Simulation summary

Na2Ni4Zn2O7 (P42nm)
functional: r²SCAN
max. atomic spin moment ms: 1.560 μ_B

Fe1 O7 Si2 Y1 (C2, No. 5)
functional: PBE+U
max. atomic spin moment ms: 4.360 μ_B

NiCrAlO4 (Imma)
functional: r²SCAN
max. atomic spin moment ms: 2.860 μ_B

Cs4 O7 Rb2 V2 (P2₁/c, No. 14)
functional: r²SCAN
max. atomic spin moment ms: 0.860 μ_B

Co4TiGeO8 (Cm)
functional: PBE+U
max. atomic spin moment ms: 2.710 μ_B

LiFeP2O7 (P21), +3% biaxial strain in the (001) plane
functional: PBE+U
max. atomic spin moment ms: 4.239 μ_B
experiment: unstrained LiFeP2O7 (P21): ordered moment 4.6 μB (for Fe, at 1.5 K)

Al1 La2 O6 V1 (P4/mmm, No. 123)
functional: GGA-PBEsol
remark: doubtful
max. atomic spin moment ms: 1.410 μ_B

CdCl2-type CoCl₂, uniaxially strained by +0.8% along [112̄0]
functional: LDA (VWN)
max. atomic spin moment ms: 2.484 μ_B
experiment: unstrained CoCl2 (rhombohedral, R-3m): ordered moment 3.1 μB (for Co, neutron diffraction)

Y2MnNiO6 (P-6m2)
functional: GGA-PBEsol
max. atomic spin moment ms: 2.942 μ_B
experiment: Y2MnNiO6 (P21/c): ordered moment 3.12 μB (for Mn, 10 K, neutron powder diffraction)

Li1 Mn3 O6 Rb1 (C2, No. 5)
functional: r2SCAN+rVV10
max. atomic spin moment ms: 3.680 μ_B

F11 La1 Mn2 (I4/mcm, No. 140)
functional: PBE+U
max. atomic spin moment ms: 2.960 μ_B

C4 Gd2 Rh5 (Fmmm, No. 69)
functional: PBE+U
max. atomic spin moment ms: 7.000 μ_B

Co4 Cr1 Fe1 Ge2 (R3̄m, No. 166), +2% biaxial strain parallel to (0001)
functional: GGA-PBE
max. atomic spin moment ms: 2.858 μ_B

Ba1 Lu1 Mn2 O6 (Cmmm, No. 65)
functional: r²SCAN
max. atomic spin moment ms: 3.400 μ_B

Nd2O2Se (P-3m1), -1% biaxial strain in the (0001) plane
functional: r²SCAN
max. atomic spin moment ms: 2.678 μ_B

V2S2O11 (C2/c)
functional: PBE+U
max. atomic spin moment ms: 0.000 μ_B

O4 V1 W1 (Cmmm, No. 65)
functional: HSE
max. atomic spin moment ms: 1.851 μ_B

Ga18 Ni3 V5 (Cm, No. 8)
functional: GGA-PBE
max. atomic spin moment ms: 0.550 μ_B

Ni1 O7 Rb1 V2 (P2/c, No. 13)
functional: PBE+U
max. atomic spin moment ms: 1.330 μ_B

Ag1 Ce1 Cu1 Ge2 (I4̄m2, No. 119), -1% biaxial strain parallel to (001)
functional: GGA-PBEsol
max. atomic spin moment ms: 0.718 μ_B

MnBiSbTe4, sheet
functional: GGA-PBE
max. atomic spin moment ms: 4.086 μ_B

Al2 C1 Fe1 Hf3 (Fd3̄m, No. 227)
functional: GGA-PBE
max. atomic spin moment ms: 0.330 μ_B

Cr1 F8 K2 Mn1 (P2₁/c, No. 14)
functional: r²SCAN
max. atomic spin moment ms: 3.750 μ_B

Cu2SnGeO6 (R3)
functional: GGA-PBEsol
max. atomic spin moment ms: 0.638 μ_B